DFT results

DFT (PBEsol) predicts that a (0001)-oriented slab of Au<sub>2</sub>Ga<sub>2</sub>In (about 13 Å thick (on the ordered crystal's own axes), with Al for the outermost Ga) has an average nearest-neighbor distance ⟨d<sub>NN</sub>⟩ of 2.612 Å, a height difference Δz between the highest and lowest atoms of 10.58 Å and a distance from a substituted site to the nearest host atom in the film of 2.517 Å.

PBE+D3(BJ) predicts that a sheet of SnO [Pmn21] (1 layer) has a theoretical bandgap energy of 2.56 eV. As measured, SnO (P4/nmm) has an optical gap of 4.2 eV (nanostructure, 1 layer, electron energy-loss onset).

DFT (PBE) predicts that an anatase hafnia(100) slab [I4<sub>1</sub>/amd] (6.0 Å film) has an E<sub>surf</sub> of 1.03 J/m^2.

RPBE predicts that a RhRu(11-20) slab [P-6m2] (4.0 Å film) has a WF of 4.38 eV.